DFT results

compound & symmetry & system & measured & theory & volume [Å³ per atom] \\
\hline
CsK2Au3Bi2 & R-3m & - & - & HSE06 hybrid DFT & 34 \\
La4Ti4SiGeO18 & Cm & - & - & HISS & 12 \\
rhombohedral NiF3 & R-3c & - & - & rMS-RPBEl & 12 \\
Bi2TiO5 & Cmc21 & - & - & PET-OMat-S (machine-learned potential) & 16 \\
zinc monoxide & - & -2.25% equibiaxial strain in (10-10) & unstrained ZnO (P63mc): volume 11.90 Å³/atom (293 K, diffraction) & r2SCAN meta-GGA & 12 \\
YRuAl & P-62m, #189 & - & - & DFT (PBEsol) & 18 \\
CaZnP & C2/m, #12 & +3% uniaxial strain parallel to [010] & - & DFT-LDA & 20 \\
SrIrGe2 & R-3m, #166 & - & - & HSE06 hybrid DFT & 21 \\